Simulation summary

Calculations on tetragonal ZrHfGe$_{2}$O$_{8}$ in I$\bar{4}$ with PBE yield an ε$_{s}$ of 18.5.
In the lab, P3N5 (amorphous) shows a static permittivity of 4.4 (film, 298 K, plasma-deposited, independent of frequency). With PBEsol, we obtain for γ-P$_{3}$N$_{5}$ (P = 2 GPa) an ε$_{s}$ of 10.4.
With PBEsol, we obtain for BAs in F-43m (on the lattice of BP) an ε$_{s}$ of 9.7.
Calculations on cubic NaO$_{3}$I in P2$_{1}$3 with PBEsol yield an ε$_{s}$ of 8.5.
Experimentally, AlCuO2 (R-3m) has a static permittivity of 9.3 (single crystal, in the basal plane, infrared reflectance and fringe fit). With PBEsol, we obtain for delafossite AlCuO$_{2}$ in R$\bar{3}$m an ε$_{s}$ of 9.5.
With PBEsol, we obtain for vacancy-ordered double perovskite Cs$_{2}$TeCl$_{6}$ in Fm$\bar{3}$m an ε$_{s}$ of 7.6.
Calculations on trigonal Zn$_{2}$MgO$_{3}$ in P$\bar{3}$m1 (P = 3 GPa) with PBE+D4 yield an ε$_{s}$ of 19.0.
With r2SCAN, we obtain for orthorhombic BeCd$_{3}$S$_{2}$Se$_{2}$ in Cmm2 an ε$_{s}$ of 9.5.
With PBEsol, we obtain for cubic PbGeSi$_{4}$N$_{8}$ in F$\bar{4}$3m an ε$_{s}$ of 14.5.
When AlN (F-43m) is measured, the static permittivity is 8.07 (film, from the ellipsometric dielectric function). With r2SCAN, we obtain for cubic AlN in F$\bar{4}$3m an ε$_{s}$ of 8.0.
Calculations on rhombohedral Al$_{2}$BiScO$_{6}$ in R3 (+0.8% uniaxial deformation along [0001]) with PBE yield an ε$_{s}$ of 28.2.
Calculations on tetragonal Zr$_{2}$N$_{2}$O in I4/mmm with PBE yield an ε$_{s}$ of 15.7.
With LDA, we obtain for tetragonal AlAgTe$_{2}$ in I$\bar{4}$2d (remark: doubtful) an ε$_{s}$ of 10.9.
In the lab, unstrained AlAs (zincblende, F-43m) shows a static permittivity of 10 (low frequency). With PBEsol, we obtain for zinc-blende AlAs in F-43m (+4.5% shear strain between [110] and [001]) an ε$_{s}$ of 11.6.
Calculations on α-PtO$_{2}$ in P$\bar{3}$m1 (+2.4% isotropic strain within the (0001) plane) with PBE+D3(BJ) yield an ε$_{s}$ of 11.9.
Calculations on cubic Na$_{2}$Te in Fm$\bar{3}$m with PBE yield an ε$_{s}$ of 8.0.
Measurements on Ti0.5Si0.5O2 (alloy) find a static permittivity of 23 (sol-gel film calcined at 600 C, 0.5 kHz to 13 MHz, approximate). With PBEsol, we obtain for cubic TiSiO$_{4}$ in F$\bar{4}$3m an ε$_{s}$ of 4.9.
In the lab, unstrained SiC (3C and 6H) shows a static permittivity of 9.7. Calculations on 2H-SiC (-0.5% uniaxial deformation along [0001]) with PBE yield an ε$_{s}$ of 10.5.
Calculations on orthorhombic NaKSe in Pnma with PBEsol yield an ε$_{s}$ of 8.7.
Calculations on tetragonal AlIn$_{5}$P$_{6}$ in P$\bar{4}$m2 (P = 6 GPa) with PBEsol (remark: doubtful) yield an ε$_{s}$ of 12.5.
Calculations on rhombohedral GaInO$_{3}$ in R3c with PBE yield an ε$_{s}$ of 16.2.
As measured, MgO (Fm-3m) has a static permittivity of 9.8 (at 10 GHz). Calculations on MgO with r2SCAN yield an ε$_{s}$ of 9.7.
With PBEsol, we obtain for orthorhombic Hf$_{2}$N$_{2}$S in Immm an ε$_{s}$ of 25.5.
Calculations on rhombohedral ZnMgO$_{2}$ in R3m (-1.2% uniaxial deformation along [11$\bar{2}$0]) with PBE yield an ε$_{s}$ of 7.8.